Task: estimate the HSE06 result for Be2ScN2Cl (P-6m2).
Answer: computed smallest direct gap 2.262 eV

Task: estimate the PBE result for monoclinic GeO6SiZr (P2).
Answer: theoretical density 2.856 g/cm³, mean NN distance 1.708 Å, a-axis length 5.358 Å, lattice parameter b 6.167 Å, lattice constant c 5.690 Å and lattice parameter β (conventional cell) 117.1 degrees

Q: What does PBEsol give for orthorhombic cadmium metastannate?
A: The formation energy per atom is -1.5 eV atom⁻¹.

Q: What does PET-MAD-S 1.6 (machine-learned potential) give for CdAl3 (P-6m2)?
A: The formation energy per atom is 0.1 eV atom⁻¹.

Q: What does MACE-MPA-0+D3(BJ) (machine-learned potential) give for orthorhombic BaHf2O6Pb (Pmm2)?
A: The formation energy per atom is -3.2 eV atom⁻¹.

Task: estimate the PBE result for orthorhombic CaCuOS (Pmmm).
Answer: cell volume per atom 17 Å³/atom

Q: What does PW91 give for tetragonal CuN2RbSc (P-4m2) (+5.4% shear strain between [100] and [001])?
A: The mean density of states in a window of roughly ±0.2 eV centred on EF is 0.698 states/eV per atom and the maximum spin magnetic moment on a single atom is 0.000 μ_B.

Task: estimate the r2SCAN+rVV10 result for monoclinic CHf2N (C2/m) (C2/m order).
Answer: mean density of states in a window of roughly ±0.4 eV centred on EF 0.195 states/eV per atom

Task: estimate the MACE-MPA-0 (machine-learned potential) result for orthorhombic Al3N7Sc4 (Immm) (+2.4% biaxial strain in the (001) plane).
Answer: energy relative to the unstrained structure 17.45 meV/atom and ⟨σ∥⟩ (tension positive) 10.89 GPa

Q: What does PBEsol give for Zr3Hg (Pm-3n)?
A: The mean density of states in a window of roughly ±0.2 eV centred on EF is 0.735 states/eV per atom.

Task: estimate the r2SCAN+rVV10 result for trigonal AsIn3P2 (P3m1).
Answer: Debye characteristic temperature from elastic data 282.6 K

Task: estimate the RPBE result for monoclinic GeMg2O6Si (Cc) (+4.5% shear strain between [100] and [010]).
Answer: effective mass of electrons 0.46 m0

Task: estimate the PBE result for CaSnPbCl6 (P312) (remark: doubtful: it includes the strain energy of another functional's geometry).
Answer: formation energy per atom -1.5 eV atom⁻¹

Q: What does PBEsol give for rhombohedral vanadium sesquioxide (R-3m) (at 2 GPa)?
A: The ΔV/V is -4.939 %.

Task: estimate the PBE result for B2 HfPd.
Answer: formation energy per atom -0.7 eV atom⁻¹
Experimentally, HfPd (Cmcm) has a formation enthalpy of -134.8 kJ/mol (high-temperature mixing calorimetry at 1400 K).

Q: What does PBEsol give for Co5Ag2Cu (P3m1) (-2.25% biaxial strain in the (0001) plane, other dimensions held)?
A: The mean NN distance is 2.447 Å, the distance from cobalt to the closest atom in its first coordination shell is 2.377 Å and the maximum first-shell bond length around cobalt is 2.719 Å.

Task: estimate the PBEsol result for orthorhombic AuNaO (Cmme).
Answer: lowest optical phonon frequency at Γ (imaginary shown as negative) 21.69 1/cm

Task: estimate the PBE result for cubic niobium monoxide (Pm-3m).
Answer: mean density of states in a window of roughly ±0.2 eV centred on EF 0.400 states/eV per atom

Task: estimate the r²SCAN result for rhombohedral Br2MgP2Y2 (R3m).
Answer: computed band gap Eg 1.6 eV

Task: estimate the PBE result for MgZnSi2N4 (Pc) (-1% biaxial strain in the (001) plane).
Answer: a-axis length 5.003 Å, lattice parameter b 5.239 Å, lattice constant c 8.156 Å, theoretical density 3.966 g/cm³, mean NN distance 1.827 Å and distance from zinc to the closest atom in its first coordination shell 2.058 Å

Q: What does PBE give for a sheet of VS2 (remark: doubtful)?
A: The mean density of states in a window of roughly ±0.2 eV centred on EF is 0.526 states/eV per atom, the near-EF spin polarization is -2.68 % and the maximum spin magnetic moment on a single atom is 0.517 μ_B.

Q: What does PBE+D3(BJ) give for monoclinic Cl8HfSn (P2) (-1.5% uniaxial strain along [100])?
A: The maximum first-shell bond length around hafnium is 2.657 Å and the mean ε_trans is 0.423 %.

Task: estimate the PBEsol result for CdZnS2 (P3m1) (+2% biaxial strain in the (0001) plane).
Answer: a-axis length 4.016 Å, lattice constant c 6.435 Å, theoretical density 4.469 g/cm³, mean NN distance 2.388 Å, distance from zinc to the closest atom in its first coordination shell 2.322 Å and maximum first-shell bond length around zinc 2.410 Å

Q: What does PBEsol give for orthorhombic Ni2SrTiZn (Amm2)?
A: The formation energy per atom is 0.0 eV atom⁻¹.